| crystal | symmetry | case | theory | remark | mean atomic volume [Å^3/atom] | measured |
|---|---|---|---|---|---|---|
| Ti4Co2AlGa5 | I4mm | - | DFT-HSE06 | doubtful | 14.5 | - |
| rhombohedral SrCO3 | R3m | -1.5% uniaxial strain along [0001] | SCAN | - | 12.5 | unstrained SrCO3 (Pnma): volume 12.76 Å³/atom (diffraction) |
| tetragonal PbSe2 | I4/mcm | - | optPBE-vdW | - | 28.2 | - |
| hexagonal Zn3Rh2PtZr3 | P-62m | - | DFT-PBEsol | - | 16.6 | - |
| monoclinic RuGe2 | C2/m | +0.5% uniaxial strain along [100] | r2SCAN+rVV10 | - | 15.5 | - |
| monoclinic Ga2InAl2As5 | Cm | -1.2% biaxial strain in the (010) plane | DFT-PBEsol | - | 23.4 | - |
| monoclinic In2ScAg3Se6 | C2/m | - | DFT-PBEsol | - | 26.8 | - |
| hexagonal TiSiC2 | P63mc | -1.5% biaxial strain in the (10-10) plane | rMS-RPBEl | - | 11.6 | - |
| tetragonal Ga2ZnMgSr | I-4m2 | -0.75% biaxial strain in the (110) plane | rev-vdW-DF2 | - | 21.8 | - |
| orthorhombic Sc2O3 | Pbcn | - | DFT-r2SCAN | - | 11.3 | Sc2O3 (Ia-3): volume 11.96 Å³/atom (diffraction) |
| tetragonal CdMgTe2 | P-4m2 | +1.2% biaxial strain in the (001) plane | DFT-r2SCAN | - | 34.7 | - |
| cubic Ga7Hg | Fm-3m | - | PET-OMat-S (machine-learned potential) | - | 20.0 | - |
| orthorhombic SnHfO4 | Cmmm | -1.5% biaxial strain in the (001) plane | DFT-r2SCAN | - | 12.1 | - |
| orthorhombic CsPSSe2 | Immm | - | TM | - | 31.3 | - |
| orthorhombic HgF2 | Pnma | - | PET-MAD-S 1.6 (machine-learned potential) | - | 13.0 | HgF2 (Fm-3m): volume 14.17 Å³/atom (diffraction) |
| baddeleyite-type NbNO | - | +1% biaxial strain in the (010) plane | r2SCAN+D3(BJ) | - | 10.8 | unstrained NbNO (P21/c): volume 10.65 Å³/atom (diffraction) |
| hexagonal TiAs | P-6m2 | - | AM05 | - | 16.9 | - |
| tetragonal Ga3PtMg | I4mm | - | HSE12s | - | 17.9 | - |
| orthorhombic InPt2Al | Cmcm | - | SevenNet-0 (machine-learned potential) | - | 17.9 | - |
| rhombohedral InYS2 | R-3m | - | TM | - | 25.0 | - |
| orthorhombic ZnPt5 | Cmmm | - | DFT-r2SCAN | - | 14.9 | - |
| orthorhombic Al2InB2N5 | Imm2 | - | PET-OMat-S (machine-learned potential) | - | 9.4 | - |
| trigonal In4P3As | P3m1 | +0.8% uniaxial strain along [0001] | PET-MAD-S 1.6 (machine-learned potential) | - | 26.5 | - |
| CsZnTlF4 | I4mm | - | optB88-vdW | - | 18.3 | - |
| tetragonal AlCuRuPt | P42/mmc | - | DFT-HSE06 | doubtful | 13.4 | - |
| cubic Ga3Mo | Pm-3m | - | DFT-PBEsol | - | 15.0 | - |
| tetragonal MgCa2NAs | P4/mmm | - | r2SCAN0+SOC | - | 19.0 | - |
| TiVGe | I4/mmm | - | DFT-PBEsol | - | 14.6 | - |
| 27R-SiC | - | -1.6% biaxial strain in the (0001) plane | GFN1-xTB (tight binding) | - | 11.0 | unstrained SiC (27-layer polytype, R3m): volume 10.34 Å³/atom (diffraction) |
| wurtzite InAs | P63mc | -4.5% biaxial strain in the (0001) plane | r2SCAN+D4 | - | 26.4 | unstrained InAs (F-43m): volume 27.79 Å³/atom (diffraction) |
| hexagonal InGd2 | P63/mmc | - | DFT-PBEsol | - | 27.6 | volume 28.57 Å³/atom (diffraction) |
| orthorhombic Al4V4Nb3Ta | Pmm2 | -0.5% biaxial strain in the (001) plane | PET-MAD-S 1.6 (machine-learned potential) | - | 15.6 | - |